Simulation summary

3R-NbSe₂ (R3m), biaxial ε∥ = +1%, (0001) plane by rVV10 -> lowest q = 0 optical phonon frequency ν_opt (minus sign if imaginary) 121.1 cm-1
ZrVO4 (Pc) by HISS -> atomic volume 10.5 Å³ per atom
V₃Au₂ (I4/mmm) by DFT-PBEsol -> bulk modulus B 194 GPa
LiNaSO₄ (I4̄) by DFT-HSE06 -> E_form -2.00 eV per atom
Hf₃PtCu₂ (P4/mmm) by SevenNet-l3i5 (machine-learned potential) -> elastic stiffness coefficient c44 45.67 GPa, νH 0.401, polycrystalline longitudinal sound velocity 3.758 km s⁻¹, transverse wave speed cT in a polycrystalline solid 1.527 km s⁻¹, Debye temperature ΘD from the average sound velocity 198.1 K
MgRuPdIn (F-43m), -2.4% biaxial strain in the (111) plane, other dimensions held by DFT-PBEsol -> D(E) averaged from about 0.2 eV below to about 0.2 eV above EF 0.394 states/eV per atom, mean Fermi velocity ⟨vF⟩ 5.799 10⁵ m/s, energy difference ΔE with respect to the unstrained lattice 21.57 meV atom⁻¹, average in-plane stress (tensile positive) -9.754 GPa
Ti₆Zn₂AlIn₃ (I4mm) by DFT-r2SCAN -> lowest q = 0 optical phonon frequency ν_opt (minus sign if imaginary) 86.68 cm-1
ordered InP₀.₅Sb₀.₅ (I4̄2d) by r2SCAN+rVV10 -> hole effective mass mh* harmonically averaged over directions 0.078 m₀
La₂Ni₃Ge (P6̄m2) by DFT-HSE06 -> lowest q = 0 optical phonon frequency ν_opt (minus sign if imaginary) 71.90 cm-1
Sr₂PtSe (P4/mmm) by DFT-PBEsol -> elastic stiffness coefficient c33 108.2 GPa, elastic stiffness coefficient c44 16.44 GPa, νH 0.274, polycrystalline longitudinal sound velocity 3.525 km s⁻¹, transverse wave speed cT in a polycrystalline solid 1.966 km s⁻¹, Debye temperature ΘD from the average sound velocity 212.4 K
SeOF2 (P21/m) by PET-OMat-S+D3(BJ) (machine-learned potential) -> lowest q = 0 optical phonon frequency ν_opt (minus sign if imaginary) 41.78 cm-1
YInAl₂N₄ (I4̄), biaxial ε∥ = +3%, (001) plane by DFT-PBEsol -> atomic volume 13.2 Å³ per atom
Ca₅VO₆ (C2/m), uniaxially strained by -2% along [010] by r2SCANh (remark: not the ground state) -> net magnetic moment μ 0.25 μ_B/atom
AgBiSCl₂ (Cmcm) by PET-OMAD-S (machine-learned potential) -> atomic volume 23.2 Å³ per atom; vs expt.: volume = 24.02 Å³/atom (diffraction)
AgSc2In (P4/mmm) by DFT (LDA) (remark: doubtful: it includes the strain energy of another functional's geometry) -> E_form -0.41 eV per atom
ScNiF₆ (R3̄) by PET-OMat-S (machine-learned potential) -> lowest q = 0 optical phonon frequency ν_opt (minus sign if imaginary) 99.04 cm-1
HgCd₂Sn₂Te₅ (Imm2) by DFT-PBEsol -> E_form -0.24 eV per atom
RuRh₃ (Pmmm) by TM -> D(E) averaged from about 0.2 eV below to about 0.2 eV above EF 1.131 states/eV per atom, mean Fermi velocity ⟨vF⟩ 4.541 10⁵ m/s
Zr₄O (Pm3̄m) by DFT-PBEsol -> D(E) averaged from about 0.2 eV below to about 0.2 eV above EF 0.735 states/eV per atom
PNSe (I2₁2₁2₁) by DD-r2SCANH -> calculated smallest direct gap 3.488 eV
ordered Cd₀.₇₅Zn₀.₂₅Te (R3m) by DFT-r2SCAN -> hole effective mass mh* harmonically averaged over directions 0.221 m₀
CsRbAu2Te2Se4 (C2) by PET-OMat-S (machine-learned potential) -> transverse wave speed cT in a polycrystalline solid 0.975 km s⁻¹, Debye temperature ΘD from the average sound velocity 98.62 K
Y5AlSb6 (R3) by r2SCAN-L -> D(E) averaged from about 0.4 eV below to about 0.4 eV above EF 0.190 states/eV per atom
TaW₂MoP₄ (Pmm2) by DFT-r2SCAN -> ρ(300 K) 19.4 uOhm cm
Ti5Rh (P4/mmm) by HISS+SOC -> D(E) averaged from about 0.2 eV below to about 0.2 eV above EF 0.720 states/eV per atom
BaMgO₂ (P3₁21) by DFT-PBEsol -> lowest q = 0 optical phonon frequency ν_opt (minus sign if imaginary) 76.70 cm-1, mean κ_lat (T = 300 K) 4.025 W/m-K, phonon thermal conductivity perpendicular to the c-axis at 300 K 3.961 W/m-K, lattice thermal conductivity κL along c at 300 K 4.152 W/m-K, average lattice thermal conductivity of the isotopically pure crystal at 300 K 4.041 W/m-K
SnGe₂SiS₈ (P4̄) by r2SCAN+D3(BJ)-ATM -> atomic volume 24.1 Å³ per atom
TiCuZnIn (F-43m) by DFT-PBEsol -> calculated bandgap energy 0.00 eV
Na₂PtS₂ (Cmc2₁) by DFT-r2SCAN -> atomic volume 20.0 Å³ per atom
Mg₂Cd₂Sn₂Se₅S (Cm) by mBEEF (remark: doubtful) -> electron effective mass 0.25 m₀
BaMg₂Cu₂ (I4/mmm), uniaxial [001] strain of +1.5%, laterally clamped by DFT-r2SCAN -> mean nearest-neighbour distance 2.870 Å, shortest Ba–neighbor distance in the first coordination shell 3.385 Å, longest Ba bond length in the first coordination shell 3.794 Å
CdZn3S2Se2 (R3m), on the lattice of MgZn3S2Se2 by DD-r2SCANH -> calculated bandgap energy 2.39 eV